Computed values

| formula | space group | system | functional | result | experiment |
|---|---|---|---|---|---|
| rhombohedral erbium aluminium borate | No. 155 | - | r²SCAN0 | volume 9 Å³/atom | volume 8.99 Å³/atom (296 K, diffraction) |
| monoclinic F7 Li1 Mg1 V1 | No. 5 | - | r²SCAN+U | volume 12 Å³/atom | - |
| orthorhombic gadolinium copper oxide | No. 64 | - | DFT (r2SCAN) | volume 13 Å³/atom | Gd2CuO4 (I4/mmm): volume 12.75 Å³/atom (diffraction) |
| hexagonal Ge1 Pa1 Pt1 | No. 187 | - | DFT (r2SCAN) | ΔE_f -0.9 eV per atom | - |
| diamond cubic elemental silicon | No. 227 | - | r²SCAN+rVV10 | B_0 98 GPa | bulk modulus 99 GPa (diamond) |
| tetragonal Ag1 In2 P1 Se2 | No. 119 | - | DFT (r2SCAN) | mass density 5.34 g/cc; formation energy with respect to competing phases 8 meV/atom; energy of cohesion 3.16 eV per atom | - |
| perovskite potassium trifluoromagnesate | - | - | DD-r²SCANH | computed energy band gap 13.7 eV | - |
| tetragonal Bi1 Ti2 | No. 139 | spin-unpolarized | DFT (r2SCAN) | G 29 GPa; elastic modulus 78 GPa | - |
| Mn(ClO4)2 | R-3 | - | r²SCAN+U | volume 14 Å³/atom | - |
| rhombohedral Li2 Mg1 O8 Ti3 | No. 166 | - | DFT (r2SCAN) | volume 11 Å³/atom | - |
| HgPSe3 | C2/c | - | DFT (PBE) | volume 29 Å³/atom | volume 25.06 Å³/atom (diffraction) |
| hexagonal Br5 K3 V1 | No. 193 | - | r²SCAN+U | ΔE_f -1.7 eV per atom | - |
| monoclinic Ca2Mn(AsO4)2·2H2O | No. 14 | - | r²SCAN+U+rVV10 | magnetic moment 0.0 μ_B/atom | - |
| triclinic Br6 Nb1 Ti2 | No. 2 | - | r²SCAN+rVV10 | magnetic moment 0.0 μ_B/atom | - |
| orthorhombic Ca1 Mg9 O10 | No. 47 | - | DFT (r2SCAN) | volume 10 Å³/atom | - |
| γ-indium sesquiselenide | No. 169 | - | DD-r²SCANH with spin-orbit coupling | computed energy band gap 2.2 eV | band gap 2.0 eV (γ, approximate) |